{"formula": "antifluorite potassium sulfide", "expt.": "a = 7.391 Å (antifluorite), density = 1.74 g/cm³", "xc": "GGA-PBEsol", "lattice parameter a [Å]": 7.343, "density [g/cm³]": 1.849, "average nearest-neighbor distance ⟨dNN⟩ [Å]": 3.180, "K–neighbour distance averaged over the 4 closest atoms [Å]": 3.180}
{"formula": "D022 niobium trialuminide", "sg": "I4/mmm, #139", "expt.": "a = 3.841, c = 8.641 Å; NbAl3 (DO22, I4/mmm): density = 4.5 g/cm³ (approximate)", "xc": "GGA-PBEsol", "lattice parameter a [Å]": 3.823, "length of lattice vector c [Å]": 8.567, "density [g/cm³]": 4.611, "average nearest-neighbor distance ⟨dNN⟩ [Å]": 2.703}
{"formula": "hexagonal rhenium diboride", "expt.": "a = 2.901, c = 7.482 Å (hexagonal ReB2 type, powder X-ray diffraction), density = 12.7 g/cm³", "xc": "GGA-PBEsol", "lattice parameter a [Å]": 2.892, "length of lattice vector c [Å]": 7.449, "density [g/cm³]": 12.79, "average nearest-neighbor distance ⟨dNN⟩ [Å]": 1.952, "min. Re–1NN distance [Å]": 2.222, "longest Re–neighbour distance in the first coordination sphere [Å]": 2.246}
{"formula": "Ge3Si", "sg": "P-4m2", "case": "+1.5% biaxial strain in the (001) plane", "xc": "r2SCAN meta-GGA", "lattice parameter a [Å]": 4.027, "length of lattice vector c [Å]": 5.542, "density [g/cm³]": 4.544, "average nearest-neighbor distance ⟨dNN⟩ [Å]": 2.435, "min. Ge–1NN distance [Å]": 2.426, "longest Ge–neighbour distance in the first coordination sphere [Å]": 2.463}
{"formula": "rock-salt magnesium sulfide", "case": "at a pressure of 15 GPa", "expt.": "MgS (cubic, Fm-3m) at ambient pressure: a = 5.2 Å (298 K), density = 2.68 g/cm³ (298 K)", "xc": "GGA-PBEsol", "lattice parameter a [Å]": 4.939, "density [g/cm³]": 3.107, "average nearest-neighbor distance ⟨dNN⟩ [Å]": 2.470, "min. Mg–1NN distance [Å]": 2.470, "longest Mg–neighbour distance in the first coordination sphere [Å]": 2.470, "change in cell volume [%]": -13.24}
{"formula": "RuCoSi2", "sg": "P4/mmm", "xc": "r2SCAN meta-GGA", "lattice parameter a [Å]": 2.878, "length of lattice vector c [Å]": 5.520, "density [g/cm³]": 7.853, "average nearest-neighbor distance ⟨dNN⟩ [Å]": 2.433}
{"formula": "bcc chromium", "expt.": "a = 2.88 Å, density = 7.19 g/cm³ (at STP)", "xc": "GGA-PBEsol", "lattice parameter a [Å]": 2.812, "density [g/cm³]": 7.763, "average nearest-neighbor distance ⟨dNN⟩ [Å]": 2.436, "Cr–neighbour distance averaged over the 8 closest atoms [Å]": 2.436}
{"formula": "Zr₂RuC", "sg": "P6₃/mmc, #194", "xc": "GGA-PBEsol", "lattice parameter a [Å]": 3.210, "length of lattice vector c [Å]": 13.61, "density [g/cm³]": 8.079, "average nearest-neighbor distance ⟨dNN⟩ [Å]": 2.409}
{"formula": "antifluorite potassium selenide", "case": "at a pressure of 1 GPa", "expt.": "K2Se (Fm-3m) at ambient pressure: density = 2.29 g/cm³; K2Se (antifluorite, Fm-3m) at ambient pressure: a = 7.692 Å", "xc": "GGA-PBEsol", "lattice parameter a [Å]": 7.474, "density [g/cm³]": 2.501, "average nearest-neighbor distance ⟨dNN⟩ [Å]": 3.236, "min. K–1NN distance [Å]": 3.236, "longest K–neighbour distance in the first coordination sphere [Å]": 3.236, "change in cell volume [%]": -4.968}
{"formula": "wurtzite CdTe", "sg": "P63mc", "expt.": "a = 4.57, c = 7.47 Å, density = 5.9 g/cm³ (wurtzite, 300 K)", "xc": "r2SCAN meta-GGA", "lattice parameter a [Å]": 4.632, "length of lattice vector c [Å]": 7.597, "density [g/cm³]": 5.647, "average nearest-neighbor distance ⟨dNN⟩ [Å]": 2.839, "min. Te–1NN distance [Å]": 2.839, "longest Te–neighbour distance in the first coordination sphere [Å]": 2.844}
{"formula": "CdZnS₂", "sg": "P4̄m2, #115", "case": "at a pressure of 1 GPa", "xc": "GGA-PBEsol", "lattice parameter a [Å]": 3.913, "length of lattice vector c [Å]": 5.635, "density [g/cm³]": 4.657, "average nearest-neighbor distance ⟨dNN⟩ [Å]": 2.371, "min. S–1NN distance [Å]": 2.328, "longest S–neighbour distance in the first coordination sphere [Å]": 2.499}
{"formula": "hexagonal lithium phosphide", "expt.": "a = 4.264 Å (hexagonal)", "xc": "GGA-PBEsol", "remark": "doubtful", "lattice parameter a [Å]": 4.198, "length of lattice vector c [Å]": 7.501, "average nearest-neighbor distance ⟨dNN⟩ [Å]": 2.456, "min. Li–1NN distance [Å]": 2.424}
{"formula": "zinc-blende aluminum antimonide", "expt.": "a = 6.136 Å (sphalerite, 298 K), density = 4.28 g/cm³", "xc": "GGA-PBEsol", "lattice parameter a [Å]": 6.154, "density [g/cm³]": 4.238, "average nearest-neighbor distance ⟨dNN⟩ [Å]": 2.665, "Sb–neighbour distance averaged over the 4 closest atoms [Å]": 2.665}
{"formula": "hexagonal magnesium diboride", "expt.": "a = 3.086, c = 3.524 Å (hexagonal), density = 2.63 g/cm³ (hexagonal, theoretical density from lattice)", "xc": "GGA-PBEsol", "lattice parameter a [Å]": 3.065, "length of lattice vector c [Å]": 3.494, "density [g/cm³]": 2.683, "average nearest-neighbor distance ⟨dNN⟩ [Å]": 2.009}
{"formula": "B1 rubidium bromide", "expt.": "a = 6.892 Å (NaCl type), density = 3.35 g/cm³ (face-centred cubic)", "xc": "GGA-PBEsol", "lattice parameter a [Å]": 6.848, "density [g/cm³]": 3.421, "average nearest-neighbor distance ⟨dNN⟩ [Å]": 3.424}
{"formula": "delafossite silver indium oxide", "expt.": "a = 3.277, c = 18.887 Å (3-layer polytype, powder XRD)", "xc": "GGA-PBEsol", "lattice parameter a [Å]": 3.275, "length of lattice vector c [Å]": 18.83, "density [g/cm³]": 7.255, "average nearest-neighbor distance ⟨dNN⟩ [Å]": 2.093, "min. Ag–1NN distance [Å]": 2.066, "longest Ag–neighbour distance in the first coordination sphere [Å]": 2.066}